Simulation summary

Calculations on CdGe3S4 (space group R3m) with GGA-PBE yield an E_f of -0.44 eV per atom.
With GGA-PBE, we obtain for Ge4BiSb3Te10 (space group Pm) an E_f of -0.09 eV per atom.
Calculations on ordered Zr0.5Ti0.5O2 (space group I-4m2) with GGA-PBEsol (remark: doubtful: it includes the strain energy of another functional's geometry) yield an E_f of -3.31 eV per atom. Experimentally, ZrTiO4 (orthorhombic alpha-PbO2 type, disordered, Pbcn) has a formation enthalpy of -2015 kJ/mol, or -3.481 eV/atom (powder, 298 K, oxide-melt solution calorimetry with tabulated oxide enthalpies).
Calculations on Ta2NbAlCN3 (space group Pmm2) with GGA-PBE yield an E_f of -0.81 eV per atom.
Calculations on tungsten disulphide (space group P63/mmc) with r²SCAN+rVV10 yield an E_f of -0.97 eV per atom. Experimentally, it has a formation enthalpy of -62 kcal/mol (298 K).
Calculations on yttrium monoaluminate (space group R-3c) with GGA-PBEsol (remark: doubtful: it includes the strain energy of another functional's geometry) yield an E_f of -3.41 eV per atom. Measurements on YAlO3 (perovskite, Pnma) find a formation enthalpy of -1813.4 kJ/mol (298 K).
With GGA-PBEsol, we obtain for ordered Sn1.5Ge1.5C (space group R3m) an E_f of 0.62 eV per atom.
Calculations on YScGa2N4 (space group P2/m) with SevenNet-l3i5 (machine-learned potential) yield an E_f of -0.89 eV per atom.
With GGA-PBE, we obtain for orthorhombic molybdenum hemicarbide an E_f of -0.19 eV per atom. As measured, it has a formation enthalpy of -52.3 kJ/mol (orthorhombic, 298 K).
Calculations on MnZnOS (space group P3m1) with GGA-PBE yield an E_f of -0.93 eV per atom.
Calculations on MnFePdNiPt4 (space group Amm2) with GGA-PBE yield an E_f of -0.26 eV per atom.
With PBEsol+SOC, we obtain for GeSn3Si2N8 (space group Pm) (remark: doubtful: it includes the strain energy of another functional's geometry) an E_f of -0.26 eV per atom.
With r²SCAN, we obtain for MoReSe4 (space group Cm) (remark: doubtful: it includes the strain energy of another functional's geometry) an E_f of -0.44 eV per atom.
With optB88-vdW, we obtain for Sc6In2CN (space group Fm-3m) (remark: doubtful: it includes the strain energy of another functional's geometry) an E_f of -1.01 eV per atom.
With MACE-MPA-0 (machine-learned potential), we obtain for ordered W0.5Mo0.5B2 (space group R3m) an E_f of -0.40 eV per atom.
With GGA-PBE, we obtain for double perovskite Ba2CaMoO6 an E_f of -2.72 eV per atom.
With optB88-vdW, we obtain for WHf3S5Se3 (space group Pm) an E_f of -1.28 eV per atom.
With LDA, we obtain for Ga4AlPAs4 (space group I-4m2) (remark: doubtful: it includes the strain energy of another functional's geometry) an E_f of -0.35 eV per atom.
With MS2, we obtain for In6AlGaP8 (space group P1) (remark: doubtful: it includes the strain energy of another functional's geometry) an E_f of -0.31 eV per atom.
Calculations on In3Al3As5P (space group Cm) with r²SCAN yield an E_f of -0.50 eV per atom.
Calculations on a two-dimensional (2D) nanosheet of SnPtSe4 (space group C2/c) (1L nanosheet) with GGA-PBE (remark: doubtful: it includes the strain energy of another functional's geometry) yield an E_f of -0.41 eV per atom.
Calculations on Ba2SrSn3O9 (space group P-3m1) with AM05 (remark: doubtful: it includes the strain energy of another functional's geometry) yield an E_f of -2.17 eV per atom.
Calculations on PbSnSe2Te (space group R3m) with GGA-PBE (remark: doubtful: it includes the strain energy of another functional's geometry) yield an E_f of -0.30 eV per atom.
With GGA-PBEsol, we obtain for beta-antimony(III,V) oxide an E_f of -1.41 eV per atom. Measurements on Sb2O4 (phase not stated) find a formation enthalpy of -209.8 kcal/mol (calorimetry).